Simulation summary

WC gives a sheet of zinc bromide (ZnBr2) a CBM depth below vacuum of 3.6 eV.

PW91 predicts that SiSn(11-20) surface [R-3m] (4.2 Å film with H-terminated surfaces) has a CBM depth below vacuum of 3.2 eV.

PBEsol predicts that the (001) surface of monoclinic ZrO2 [P21/c] (8.0 Å film) has a CBM depth below vacuum of 3.3 eV. In experiments on ZrO2 (phase not stated), the electron affinity is 2.07 eV.

PBEsol gives the (010) surface of In3PAsSb [Cm] (6.5 Å film) a CBM depth below vacuum of 4.6 eV.

PBEsol gives Al4PAs2Sb(010) surface [Cm] (4.1-Å-thick slab) a CBM depth below vacuum of 3.8 eV.

PBE predicts that GeSiO4(001) surface [P21] (7.1-Å-thick slab) has a CBM depth below vacuum of 5.3 eV.

PBE gives In2PSb(11-20) surface [P3m1] (17.8-Å-thick slab) a CBM depth below vacuum of 4.3 eV.

LDA predicts that AlBAsSb(11-20) surface [R3m] (5.8-Å-thick slab) has a CBM depth below vacuum of 4.2 eV.

PBE gives ZnCdSb3I(010) surface [Cc] (10.0-Å-thick slab) a CBM depth below vacuum of 4.2 eV.

HSE06@PBE predicts that Al2In3P2As3(010) surface [Cm] (6.2-Å-thick slab) has a CBM depth below vacuum of 4.4 eV.

rVV10 gives a sheet of 3R-MoTe2 (N = 2 layers) (remark: doubtful) a CBM depth below vacuum of 4.1 eV. In experiments on MoTe2 (P63/mmc), the electron affinity is 4.14 eV (film, 5.6 nm, UPS valence edge combined with the Tauc gap).

PBE gives Zn3SSeTe(11-20) surface [P3m1] (6.1-Å-thick slab) a CBM depth below vacuum of 3.7 eV.

PBE+D3(BJ) gives AlGa2BAs4(11-20) surface [P3m1] (3.8-Å-thick slab) a CBM depth below vacuum of 3.9 eV.

PBE predicts that the (11-20) facet of cadmium mercury sulfide (CdHgS2) [P3m1] (8.3-Å-thick slab) has a CBM depth below vacuum of 4.5 eV.

PBEsol gives a (101) film of BaZn2As2 (about 12 Å thick (on the ordered crystal's own axes), with P for the outermost As) a CBM depth below vacuum of 4.0 eV.

PBE0 predicts that the (11-20) facet of scandium indium aluminum nitride (Sc2InAlN4) [R-3m] (7.9-Å-thick slab) has a CBM depth below vacuum of 2.4 eV.